{"compound": "VHgBr4", "space_group": "C2/m", "method": "PBEsol+DMFT", "remark": "not the ground state", "largest local d moment surviving at long times in the paramagnet [μB]": 2.997, "maximum instantaneous local moment of a d shell [μB]": 3.099}
{"compound": "Hf2Ti2In", "space_group": "Immm", "method": "HSE06 hybrid DFT", "density of states within about 0.4 eV of the Fermi energy [states/eV per atom]": 0.609, "highest Γ-point phonon frequency of the simulation cell [cm^-1]": 281.6}
{"compound": "SnPbGe2Si8", "space_group": "P1", "system": "+2.4% biaxial strain parallel to (010)", "method": "HSE06 hybrid DFT", "computed band gap [eV]": 0.5}
{"compound": "ordered Hg0.5Zn0.5PbAs2", "space_group": "I-4", "method": "PET-OMat-S (machine-learned potential)", "lowest zone-center optical phonon frequency (negative if imaginary) [cm^-1]": 33.38}
{"compound": "ZrGaAl2", "space_group": "I4/mmm", "system": "at 20 GPa", "method": "SCAN", "V/N [Å³/atom]": 15}
{"compound": "CoPt4Ni", "space_group": "P4/mmm", "system": "uniaxial strain ∥ [100]: +1.5%", "method": "MACE-MPA-0 (machine-learned potential)", "lowest zone-center optical phonon frequency (negative if imaginary) [cm^-1]": 64.09}
{"compound": "RbNaPdC2", "space_group": "P3m1", "method": "DFT-LDA", "V/N [Å³/atom]": 22}
{"compound": "ordered In0.5Al2.5N2As", "space_group": "R3", "method": "PET-OMat-S (machine-learned potential)", "ΔEf [eV atom⁻¹]": -0.7}
{"compound": "Ra2YMoO6", "space_group": "Fm-3m", "method": "r2SCAN meta-GGA", "lowest zone-center optical phonon frequency (negative if imaginary) [cm^-1]": 88.58}
{"compound": "ScIn2N3", "space_group": "Immm", "method": "DFT (PBEsol)", "static relative permittivity": 50}
{"compound": "BaPt2Zn2", "space_group": "I4/mmm", "system": "at 1 GPa", "method": "r2SCAN meta-GGA", "remark": "without LO-TO splitting", "highest-frequency Γ mode without LO–TO splitting [cm^-1]": 172}
{"compound": "TiTaCu4", "space_group": "Immm", "method": "HISS", "V/N [Å³/atom]": 13}
{"compound": "YScO4", "space_group": "Cm", "system": "+2% biaxial strain in the (010) plane, other dimensions held", "method": "HSE06+BSE", "binding energy of the first direct exciton [eV]": 1.235, "lowest bright exciton energy [eV]": 4.126, "refractive index at 589 nm including excitonic effects": 2.110}
{"compound": "TiNbCN", "space_group": "P2_1/m", "method": "DFT (PBEsol)", "Debye temperature from elastic wave velocities [K]": 811.0}
{"compound": "ordered Cd0.75Zn0.25O", "space_group": "Pm", "system": "applied [001]–[010] shear of +3.6%", "method": "SOGGA11-X", "computed Eg^dir [eV]": 3.181, "experiment": "unstrained Cd0.75Zn0.25O (alloy, Fm-3m): optical gap = 2.8 eV"}
{"compound": "KIrSe2", "space_group": "R3m", "method": "HISS+SOC", "computed Eg^dir [eV]": 2.560}
{"compound": "ordered BeS0.5Se0.5", "space_group": "I-42d", "system": "external pressure of 15 GPa", "method": "HSE06 hybrid DFT", "computed Eg^dir [eV]": 3.393}
{"compound": "Ba3CoN2O", "space_group": "P4/mmm", "method": "PBEsol+SOC", "net magnetization [μB/atom]": 0.2}
{"compound": "Ba4RhAsBrCl", "space_group": "P2/m", "method": "r2SCAN meta-GGA", "ΔEf [eV atom⁻¹]": -1.6}
{"compound": "ordered InTe0.5S0.5", "space_group": "Pmn2_1", "system": "uniaxial [001] strain of +2.4%, laterally clamped", "method": "HSE06 hybrid DFT", "computed Eg^dir [eV]": 1.747}
{"compound": "BaNiPF", "space_group": "P4/nmm", "system": "-1.6% biaxial strain in the (001) plane", "method": "HSE06 hybrid DFT", "computed band gap [eV]": 0.0}
{"compound": "Na2CN2", "space_group": "C2/m", "method": "DFT (PBEsol)", "lowest zone-center optical phonon frequency (negative if imaginary) [cm^-1]": 131.3, "average electronic part of the relative permittivity": 2.786, "n_avg (long-wavelength limit, mean over directions)": 1.669}
{"compound": "Sc6AlN7", "space_group": "Immm", "method": "HSE12s", "remark": "doubtful", "electron effective mass m* [m0]": 0.30}
{"compound": "CaPtNiGa2", "space_group": "I-4m2", "method": "DFT (PBEsol)", "basal-plane ρλ [10⁻¹⁶ Ω m²]": 14.94, "ρ0 × λ (∥ c) [10⁻¹⁶ Ω m²]": 11.38, "Poisson's ratio νH in the Hill approximation": 0.337, "longitudinal wave velocity of the polycrystalline aggregate [km s⁻¹]": 4.152, "polycrystalline shear wave velocity [km s⁻¹]": 2.058, "Debye temperature from elastic wave velocities [K]": 266.8}